Calculated properties

formula & symmetry & case & functional & remark & result & observed \\
\hline
Ti3Co20B6 & Fm-3m & neutral Ti interstitial, 29-atom cell & DFT-PBE & - & D(E) averaged from about 0.4 eV below to about 0.4 eV above E$_{F}$ 0.962 states/eV per atom; electron spin polarization in an energy window around E$_{F}$ -40.40 %; net μ$_{spin}$ per cell 13.43 Bohr magnetons; largest on-site spin moment 1.045 Bohr magnetons & - \\
SnSiO4 & Pc & (010) surface, 10.7 Å film & LAK & - & CBM depth below vacuum 4.99 eV & - \\
MoTiS$_{3}$Se & P3m1 & Cl incorporated on the S sublattice (ClS) (site 3 of 3), 1 in 12 & PET-OMAD-S (machine-learned potential) & doubtful: it includes the strain energy of another functional's geometry & substitutional energy -0.88 eV & - \\
SnSi$_{2}$Ge$_{3}$ & P3m1 & In incorporated on the Sn sublattice (InSn) (site 1 of 2), 1 in 8 & DFT (LDA) & - & calculated electronic gap between occupied and empty levels 0.000 eV & - \\
ordered Cd$_{0.5}$Zn$_{0.5}$S & P3m1 & - & DFT-PBEsol & - & ΔE$_{f}$ -0.69 eV per atom & - \\
Ge2SSe & - & sheet & DFT-HSE06 & - & calculated widest gap in the density of states around E$_{F}$ 1.859 eV; calculated electronic gap between occupied and empty levels 1.859 eV & - \\
wurtzite GaAs(10$\bar{1}$0) surface & - & 6.9 Å film & HSE06@PBE & - & ionization potential 5.32 eV & GaAs (F-43m): ionisation energy 5.4 eV \\
VInC$_{2}$ & R3m & - & PET-OMat-S (machine-learned potential) & - & bulk modulus B$_{0}$ 133 GPa & - \\
δ′-NbN & - & neutral N self-interstitial (N$_{\mathrm{i}}$), 36-atom cell, N-rich & SCAN & doubtful: it includes the strain energy of another functional's geometry & ΔE$_{f}$ 4.61 eV & - \\
AlSb(110) surface & - & 6.5 Å film & DFT-PBE & - & ionization potential 4.90 eV & ionisation energy 5.22 eV ((110) face) \\
GaAl3Sb4 & R3m & (11-20) surface, 4.4 Å film & DFT-PBE & - & E$_{surf}$ 0.42 J/m^2 & - \\
Al$_{3}$GaZn$_{2}$O$_{8}$ & P1 & neutral vacant O site (VO) (site 7 of 8), 28-atom cell, from the pure elements & MACE-MPA-0 (machine-learned potential) & - & ΔE$_{f}$ 4.29 eV & - \\